With r2SCAN+U, scaled to measurement, we obtain for LiCdBO3 in P-6 a r²SCAN+U emission energy Eem of Mn²⁺ of 1.78 eV.
Calculations on a (10-10)-oriented C4MoW3 surface in P-6m2, No. 187 with RPBE yield a DFT-RPBE adsorption energy E_ads of N of -0.69 eV.
With r2SCAN, we obtain for GaLaRu in P4/nmm, No. 129 a formation energy of -0.60 eV/atom.
Calculations on CuNdO2 in R-3m, No. 166 (compare: mixture) with PBEsol (remark: 4f levels left out) yield a V0 (PBEsol) of 16.93 Å³ per atom and a PBEsol formation enthalpy ΔHf at 0 K of -2.236 eV/atom. Experimentally, it has a volume of 16.99 Å³/atom (diffraction).
With r2SCAN, we obtain for ilmenite-type NaNbO3 in R-3 a formation energy of -2.74 eV/atom. Measurements on NaNbO3 (orthorhombic, Pbcm) find a formation enthalpy of -1287 kJ/mol (298 K).
Calculations on LiNi2Pr2 in P4/mbm, No. 127 with r2SCAN yield a mass density of 6.18 g cm⁻³, a ΔE vs. competing phases of 42 meV/atom and a D(EF) of 0.75 per eV per atom.
Calculations on EuTmCuS3 in Cmcm with r2SCAN yield a mean atomic volume of 20.7 Å³ per atom.
Calculations on CsSb4O6Cl in P6/mmm with vdW-DF3-opt2 yield a formation energy of -1.47 eV/atom.
Calculations on AuHoPb in F-43m, No. 216 with r2SCAN yield a formation energy of -0.82 eV/atom.
With r2SCAN, we obtain for P2Pd2Ra in P4/nmm, No. 129 a formation energy of -0.73 eV/atom.
With r2SCAN+rVV10, we obtain for the (1 0 -1) facet of bismuth sulfochloride (BiSCl) in P21/m, No. 11 an ionization energy of 6.65 eV.
With r2SCAN, we obtain for cubic perovskite strontium hafnium sulfide a bulk modulus K of 82 GPa.
With DD-r2SCANH, we obtain for BLiO24Si11 in C2, No. 5 a computed band-gap energy of 9.70 eV.
With HSE06, we obtain for three-coordinated O vacancy next to Al and Mg dopants in the polar phase of HfO2 (Δμ(O) = −2 eV) a thermal depth of the first trapped electron of 1.05 eV, an optical detrapping energy of the first captured electron of 2.25 eV, a correlation energy (U) of 0.135 eV and a binding energy of 2.43 eV.
Calculations on Pt3Rh on Pt(111) at 50 °C and +2% strain with PBE yield a d-band center of -2.20 eV, a minimum exchange energy with the second layer of -0.31 eV, a CO adsorption energy E_ads of -2.01 eV, a metal–CO stretching frequency for on-top CO of 514 cm-1 and a ν(C–O) of atop CO of 2038 cm-1.
With r2SCAN+rVV10, we obtain for Ba2Ga2IrPt in P21, No. 4 a formation energy of -0.70 eV/atom.
Calculations on AuNbPt in P4/nmm, No. 129 with r2SCAN yield a mass density of 16.11 g cm⁻³, a ΔE vs. competing phases of 53 meV/atom, a crystal binding energy relative to isolated atoms of 5.60 eV/atom and a D(EF) of 0.58 per eV per atom.
With r2SCAN+rVV10, we obtain for AcPt3S4 in Pm-3n, No. 223 a formation energy of -1.05 eV/atom.
Calculations on ZrO2: monoclinic ZrO2 with 2 O, 1 Si and 1 H added, and 1 Zr removed, in charge state −1, structure e9d1ff with PBEsol yield an energy change from the start of 0.16 eV.
Calculations on antifluorite K2O in Fm-3m with r2SCAN yield a mass density of 2.43 g cm⁻³, a ΔE vs. competing phases of -194 meV/atom and a crystal binding energy relative to isolated atoms of 2.68 eV/atom. In experiments on K2O (Fm-3m), the density is 2.32 g/cm³ (cubic, 293 K, listed as specific gravity) and the cohesive energy is 189.2 kcal/mol (atomization energy per formula unit).
With PBE, we obtain for the (101) surface of Ba2Bi in I4/mmm a work function φ of 2.15 eV.
Calculations on WSe2 with 10^20.65 tantalum dopant atoms per cubic centimetre, synthesized at 1100 °C with the anion share set to 0.5 with HSE06 with charged-cell correction yield an acceptor level EA of 0.151 eV.
With r2SCAN, we obtain for cubic-phase GaN containing 10^17.3 magnesium atoms/cm³ and 10^19 indium atoms/cm³, grown in 10^0 bar of hydrogen at 1400 °C (anion share 1) and subsequently heat-treated at 850 °C (remark: hydrogen from H2 or its compound with the anion, whichever gives it the lower chemical potential) an electron chemical potential at 300 K of 0.169 eV and an acceptor level EA of 0.127 eV.
With r2SCAN+D4, we obtain for B4O5S in P1 a magnetization M of 0.00 μB/atom.